First-principles data

With PBEsol+D3(BJ), we obtain for Cs2Mg2SbBi [P4mm] a theoretical smallest direct gap of 0.819 eV. Calculations on ordered MgS0.5Te0.5 [P3m1] ((0001) plane strained biaxially by +2.25%, remaining dimensions unchanged) with CAM-B3LYP yield a theoretical smallest direct gap of 5.032 eV, an E(ε) − E(0) of 9.049 meV/atom and a mean in-plane stress σ∥ (positive = tensile) of 2.229 GPa. Calculations on Cs3Au2I [Immm] (-1% uniaxial strain along [001]) with r2SCAN+SOC yield a theoretical smallest direct gap of 3.032 eV. Experiment gives BN (hexagonal (layered), P63/mmc) a smallest direct gap of 6.42 eV (film, 300 K, photocurrent excitation spectroscopy). With QSGW, we obtain for h-BN a theoretical smallest direct gap of 7.424 eV.